First-principles data

We ran PBEsol on IrRu4 [Cm, #8] (uniaxial [010] strain of +3%) and found that its density of states within about 0.2 eV of the Fermi level is 0.790 states/eV per atom, its energy relative to the unstrained cell is 18.61 meV/atom and its uniaxial stress, positive in tension is 14.36 GPa.

We ran LAK on BiHfKO6Sr [P42/mmc, #131] (remark: doubtful: it includes the strain energy of another functional's geometry) and found that its formation energy is -2.51 eV/atom.

We ran HSE06@PBE on orthorhombic ZnGeN2 [Pna21] (-1% biaxial strain in the (001) plane) and found that its calculated band gap is 3.05 eV. Experiment gives unstrained ZnGeN2 (Pna21) a band gap of 3.42 eV (powder).

When Ba2SrTi3O9 [P4mm] (-1.6% biaxial strain in the (001) plane) is calculated with PET-OMat-S (machine-learned potential), the energy relative to the unstrained cell is 4.432 meV/atom and the mean in-plane stress, positive in tension is -3.092 GPa.

We ran PBE on rock-salt ZrN [Fm-3m] (remark: without LO-TO splitting) and found that its highest zone-center phonon is 477 cm-1.

We ran PBE+U on CuGd4LiO7 [C2/m, #12] and found that its magnetic moment is 0.00 μB/atom.

When NbTi3Si4 [Pmmm] is calculated with PBE, the formation energy is -0.48 eV/atom.

When S7SeSn2V2 [P3m1, #156] (uniaxial [11-20] strain of +2%) is calculated with PBE+D3(BJ), the mean transverse strain is -0.767 %.